{"formula": "orthorhombic AuLiSe", "sg": "Cmcm", "xc": "PBEsol", "calculated band gap [eV]": 0.7}
{"formula": "Sn2TeSe6", "sg": "P-31m", "case": "on the lattice of Sn2TeS6", "xc": "LDA", "calculated band gap [eV]": 0.0}
{"formula": "C18H10Cl2O2S2", "sg": "P-1", "case": "at 4.5 GPa", "xc": "DD-r²SCANH", "calculated band gap [eV]": 2.4, "observed": "C18H10Cl2O2S2 (P-1) at ambient pressure: optical gap = 2.08 eV (295 K, optical spectroscopy)"}
{"formula": "trigonal FeMn2Pd9", "sg": "P-3m1", "xc": "HISS", "calculated band gap [eV]": 0.0}
{"formula": "monoclinic BaO3Zr", "sg": "P2_1/m", "xc": "HSE06", "calculated band gap [eV]": 5.0, "observed": "BaO3Zr (cubic perovskite, Pm-3m): band gap = 5.3 eV"}
{"formula": "tetragonal As2BaCrCu", "sg": "I-4m2", "case": "magnetic ordering: UUD", "xc": "TM", "calculated band gap [eV]": 0.0}
{"formula": "orthorhombic BaO3Zn2", "sg": "Cmmm", "xc": "PBEsol", "calculated band gap [eV]": 0.6}
{"formula": "trigonal GeS4Se6Sn4", "sg": "P3m1", "xc": "HSE06+D3", "calculated band gap [eV]": 0.7}
{"formula": "trigonal AlAsNSb", "sg": "P3m1", "case": "same cell size and shape as InAlNSb", "xc": "HSE06", "calculated band gap [eV]": 0.0}
{"formula": "tetragonal CdPbSeTe", "sg": "P4/nmm", "case": "same cell size and shape as CdHgSeTe", "xc": "HSE06", "calculated band gap [eV]": 0.0}
{"formula": "wurtzite SZn", "case": "biaxially strained by -3% in the (11-20) plane", "xc": "AM05", "calculated band gap [eV]": 2.4, "observed": "unstrained SZn (2H, P63mc): band gap = 3.91 eV (2 K, gap at Gamma)"}
{"formula": "orthorhombic Ge3SeTe2", "sg": "Pmmn", "xc": "HSE06", "calculated band gap [eV]": 0.6}